rVV10 gives hexagonal BI3 (No. 176) (external pressure of 8 GPa) a volume of 27.6 Å³ per atom. Experiment gives BI3 (P63/m) at ambient pressure a volume of 38.48 Å³/atom (diffraction).
SevenNet-l3i5 (machine-learned potential) predicts that cubic NbMo2 (No. 227) (remark: without LO-TO splitting) has a highest zone-center phonon frequency of 241 cm⁻¹.
modified Tersoff (force field) predicts that Si-III (ε_[001] = -1.5%, uniaxial) has a volume of 18.1 Å³ per atom. Experimentally, unstrained Si (Ia-3) has a volume of 18.26 Å³/atom (diffraction).
DFT-HSE06 gives cubic TaIrSn (No. 216) a mean electron effective mass of 0.29 electron masses.
DFT-PBEsol predicts that hexagonal MgPd2Ag3 (No. 191) has a density of states within about 0.2 eV of the Fermi level of 0.294 states/eV per atom, a shear modulus (Hill average) of 42.32 GPa, a Young's modulus (Hill average) of 112.7 GPa, an elastic constant C11 of 162.2 GPa, an elastic constant C12 of 90.31 GPa and an elastic constant C13 of 69.80 GPa.
optB88-vdW gives CdNSe3 (R-3) a density of states within about 0.4 eV of the Fermi level of 0.214 states/eV per atom.
PBEsol on HSE06 bands + SOC gives orthorhombic CN (No. 58) an electron mobility at 300 K (mean over directions) of 61.90 cm²/(V s), an electron mobility at 300 K (in the strained plane, on average) of 42.00 cm²/(V s), an electron mobility at 300 K (normal to the strained plane) of 101.7 cm²/(V s), a hole mobility at 300 K (mean over directions) of 740.8 cm²/(V s), a hole mobility at 300 K (in the strained plane, on average) of 509.6 cm²/(V s) and a hole mobility at 300 K (normal to the strained plane) of 1203 cm²/(V s).
DFT-PBEsol predicts that orthorhombic In5NP3As (No. 44) (ε_[100] = -3%, uniaxial) has a lowest optical phonon at the zone centre (negative if imaginary) of 41.51 cm⁻¹.